DFT results

Crystal & Symmetry & System & experiment & Theory & Remark & Result \\
\hline
zinc-blende GaN & F-43m & - & highest zone-centre phonon 552 cm⁻¹ & PET-OMAD-S+D3(BJ) (machine-learned potential) & without LO-TO splitting & highest zone-center phonon 545 cm⁻¹ \\
Pt$_2$NiAg$_2$Cu$_7$ & Pmmm & -2.4% equibiaxial strain in (001) & - & SevenNet-0 (machine-learned potential) & - & volume 13.1 Å³ per atom \\
AgInCuSn & Pmn21 & - & - & CHGNet 0.3.0 (machine-learned potential) & doubtful: it relaxed to a cell whose proportions differ from the given one's by over 8% & volume 20.9 Å³ per atom \\
NbMoS$_4$ & P-6m2 & - & - & rev-vdW-DF2 & - & formation energy -1.17 eV per atom \\